First-principles data

Task: estimate the r2SCAN result for rhombohedral IrPt4 (R-3m).
Answer: net magnetic moment 0.0 μB/atom

Task: estimate the r2SCAN result for monoclinic Ba2BiV3O11 (P21/c).
Answer: net magnetic moment 0.0 μB/atom

Task: estimate the r2SCAN result for orthorhombic Li2BeO2 (Ibam).
Answer: net magnetic moment 0.0 μB/atom

Task: estimate the r2SCAN result for LaPtP (P-6m2).
Answer: calculated band gap 0.0 eV

Task: estimate the r2SCAN result for Ca3WO6 (P21/c).
Answer: electronic permittivity by r2SCAN 4.05

Q: What does r2SCAN give for hexagonal CaWN2 (P-6m2)?
A: The formation energy is -1.1 eV/atom.

Q: What does r2SCAN give for the (112) face of tetragonal Cr4ZrN5 (I4/m)?
A: The surface energy is 2.1 J/m2.

Task: estimate the r2SCAN result for orthorhombic GdSn22NbO48 (Cmm2).
Answer: density 6.85 g/cm³, energy above competing phases 23 meV/atom and cohesive energy 5.01 eV/atom

Q: What does r2SCAN give for tetragonal zinc germanium nitride (P-4m2)?
A: The volume is 11 Å³/atom.
In experiments on ZnGeN2 (Pna21), the volume is 11.40 Å³/atom (diffraction).

Q: What does r2SCAN give for tetragonal SnGe4Si5 (I-4)?
A: The volume is 22 Å³/atom.

Q: What does r²SCAN+U (on a learned potential's structures, which DFT didn't relax again where its forces were small, with any size correction from that potential's own relaxations) give for β-manganese dioxide (ion: H, by: interstitial, directions: 1)?
A: The migration barrier for interstitial H along the easiest path is 0.68 eV.

Task: estimate the r2SCAN result for the (01-15) face of rhombohedral Ca3Ag2Al7 (R-3m).
Answer: surface energy 1.1 J/m2

Task: estimate the PBEsol result for the (10-14) face of LiNbO3-type magnesium titanate (R3c) (remark: may be polar).
Answer: surface energy 2.4 J/m2

Q: What does HSE06 give for monoclinic NaLiCaI4 (P2/m)?
A: The calculated band gap is 4.9 eV.

Task: estimate the vdW-DF-cx result for SeO2 (Pna21).
Answer: net magnetic moment 0.0 μB/atom

Task: estimate the r2SCAN result for tetragonal TiGe2O6 (P42/mnm).
Answer: formation energy -2.3 eV/atom

Q: What does HSE06 give for tetragonal HgIn2SnSe2S4 (I41/amd)?
A: The calculated band gap is 1.4 eV.

Task: estimate the r2SCAN result for TiO2 (C2/m).
Answer: mean surface energy of the equilibrium shape 0.78 J/m², share of the equilibrium shape on its main form of face 35 %, flatness of the equilibrium shape 1.46, elongation of the equilibrium shape 1.36, sphericity of the equilibrium shape 0.86 and formation energy of a 5 nm particle -3.195 eV per atom
Measurements on TiO2 (rutile, P42/mnm) find a mean surface energy of 2.2 J/m² (calorimetry).

Q: What does r2SCAN give for orthorhombic NaHoSn2Se4 (Pbam)?
A: The density is 5.73 g/cm³ and the energy above competing phases is 25 meV/atom.

Task: estimate the r2SCAN result for NaBiO3 (Pn-3).
Answer: volume 15 Å³/atom
As measured, NaBiO3 (R-3) has a volume of 14.31 Å³/atom (diffraction).

Task: estimate the r²SCAN+rVV10 result for monoclinic Cu2SiSe3 (Cc).
Answer: density 5.32 g/cm³, energy above competing phases 19 meV/atom and cohesive energy 3.87 eV/atom
In experiments on Cu2SiSe3 (β, monoclinic, Cc), the density is 5.15 g/cm³.

Q: What does HSE06 give for orthorhombic Na2Zn7Sn2As8 (Pmmn)?
A: The calculated least direct gap is 0.45 eV.

Q: What does r²SCAN+rVV10 give for NaNb6Ge6Sb6 (Amm2)?
A: The calculated band gap is 0.0 eV.

Task: estimate the r2SCAN result for triclinic GdCuGaGe24Si32P5 (P1).
Answer: formation energy 0.0 eV/atom